Computed values

Q: What does GGA-PBE give for Ti (P6/mmm)?
A: The N(E) within ~0.2 eV of EF is 0.920 states/eV per atom and the ⟨vF⟩ is 2.152 10⁵ m/s.

Task: estimate the GGA-PBEsol result for a sheet of TeMoO6 (+3% biaxial strain in its plane).
Answer: average nearest-neighbor distance ⟨dNN⟩ 1.824 Å and thickness between the outermost atoms 6.173 Å

Task: estimate the GGA-PBE result for L10 NiFe (-0.5% isotropic strain within the (001) plane).
Answer: volume per atom 11.2 Å³/atom
Experiment gives unstrained NiFe (P4/mmm) a volume of 11.49 Å³/atom (diffraction).

Q: What does GGA-PBEsol give for BaSrHfSnO6 (P4/nmm, no. 129) (remark: doubtful)?
A: The mh* (harmonic average over directions) is 1.343 m_e.

Task: estimate the GFN1-xTB (tight binding) result for willemite-II Si3N4 (I-43d).
Answer: conduction-band effective mass 0.77 m_e
Experimentally, Si3N4 (amorphous) has an electron mass of 0.5 m_e (film, approximate value).

Task: estimate the DFT-LDA result for In2GaAlP4 (R3m) (on the lattice of In2GaAlAs4).
Answer: mh* (harmonic average over directions) 0.112 m_e

Q: What does TPSS give for MoTeO4 (Cmmm, no. 65) (remark: doubtful: it includes the strain energy of another functional's geometry)?
A: The E_form is -1.24 eV per atom.

Task: estimate the GGA-PBEsol result for CuAl3 (P-3m1, no. 164).
Answer: E_form -0.03 eV per atom

Q: What does SCAN give for ordered Hf0.75Ti0.25N (Pm-3m, no. 221) (+1.5% isotropic strain within the (001) plane)?
A: The N(E) within ~0.2 eV of EF is 0.382 states/eV per atom.

Task: estimate the PET-OMat-S (machine-learned potential) result for ordered AlP0.25As0.5Sb0.25 (Amm2, no. 38).
Answer: volume per atom 24.4 Å³/atom

Q: What does MACE-MPA-0 (machine-learned potential) give for V2CO (R-3m, no. 166) (+1% isotropic strain within the (0001) plane)?
A: The volume per atom is 10.9 Å³/atom.

Q: What does SevenNet-0+D3(BJ) (machine-learned potential) give for CdInAlO4 (R3m, no. 160) (under uniaxial strain of +2% in the [11-20] direction, other dimensions fixed)?
A: The strain energy per atom is 2.977 meV/atom and the tension-positive uniaxial stress is 3.759 GPa.

Q: What does PET-OMat-S (machine-learned potential) give for Ge5C3 (P-43m, no. 215)?
A: The E_form is 0.57 eV per atom.

Q: What does MACE-MPA-0 (machine-learned potential) give for Pt3PdSi4 (Pm) (remark: without LO-TO splitting)?
A: The highest optical phonon frequency at Γ is 362 cm^-1.

Q: What does GGA-PBEsol give for ScCu2InO4 (C2/m) (remark: doubtful)?
A: The mh* (harmonic average over directions) is 3.616 m_e.

Task: estimate the WC result for hexagonal graphite (carbon) (remark: doubtful: it includes the strain energy of another functional's geometry).
Answer: total energy with respect to the diamond structure -36.62 meV/atom